Calculated properties

compound & symmetry & system & functional & remark & result & measured \\
\hline
rhombohedral Ga4 S1 Se2 Te1 & R3m & - & PBE+D3(BJ) & - & unit-cell parameter a 3.814 Å; unit-cell parameter c 47.47 Å; D$_{calc}$ 4.968 g/cm^3; mean nearest-neighbour distance 2.466 Å; shortest Ga nearest-neighbour distance 2.413 Å; maximum first-shell bond length around gallium 2.609 Å & - \\
CaCo2Ge2 & I4/mmm & on the lattice of CaPd2Ge2 & AM05 & - & total magnetic moment per atom 0.2 μB/atom & - \\
monoclinic C2 Nb1 Ta3 & P2/m & - & MACE-MPA-0 (machine-learned potential) & - & formation enthalpy -0.6 eV/atom & - \\
trigonal Fe4 Sc1 V1 & P$\bar{3}$m1 & - & GGA-PBE & - & computed gap between occupied and unoccupied bands at the sampled k-points (may overestimate the band gap, reported as 0 below 0.1 eV) 0.00 eV & - \\
tetragonal hafnium germanate & P$\bar{4}$m2 & - & r²SCAN & - & formation enthalpy -2.6 eV/atom & - \\
xanthoconite silver thioarsenite & - & uniaxially strained by -3% along [001], zero transverse strain & HSE06@PBE & - & computed band gap 2.6 eV & unstrained Ag3AsS3 (proustite, R3c): band gap = 1.85 eV (powder, diffuse reflectance spectroscopy) \\
rhombohedral Bi1 Pb1 Sb1 Sn1 & R3m & at a pressure of 1.5 GPa & WC & doubtful & Fermi velocity averaged over the Fermi surface 8.558 10⁵ m/s & - \\
HfNbTi2O8 & Pmmm & -3.6% biaxial strain in the (001) plane, other dimensions held & optB88-vdW & - & density of states within about 0.4 eV of the Fermi energy 0.354 states/eV per atom & - \\
tetragonal Ba2 O6 Sn1 Ti1 & P4/mmm & - & SevenNet-l3i5 (machine-learned potential) & - & average volume per atom 14 Å³ per atom & - \\
tetragonal C3 Si2 & I$\bar{4}$m2 & under uniaxial strain of +1.2% in the [001] direction & DFT-LDA & - & computed band gap 1.0 eV & - \\
RuSi2 & Fm-3m & on the lattice of NiSi2 & DFT-LDA & - & density of states within about 0.2 eV of the Fermi energy 0.601 states/eV per atom; Fermi velocity averaged over the Fermi surface 6.511 10⁵ m/s & - \\
rutile GeO2 & P42/mnm & at 4 GPa & GW (G0W0@PBE) & - & computed band gap 4.3 eV & GeO2 (rutile, P42/mnm) at ambient pressure: band gap = 4.68 eV \\
Zr2N & P42/mnm & on the lattice of Ti2N & r²SCAN & - & density of states within about 0.2 eV of the Fermi energy 0.483 states/eV per atom & - \\
tetragonal Hf1 O8 Si2 Zr1 & I$\bar{4}$m2 & - & HSE06@PBE & - & computed band gap 6.8 eV & - \\
Mg2CdZn2O5 & R3m & -3% uniaxial strain along [0001] & PET-OMAD-S (machine-learned potential) & - & average volume per atom 12 Å³ per atom & - \\
monoclinic Br2 Mn1 Sb2 V1 & Pm & - & DFT-LDA & doubtful: the cell isn't fully relaxed & formation enthalpy -0.2 eV/atom & - \\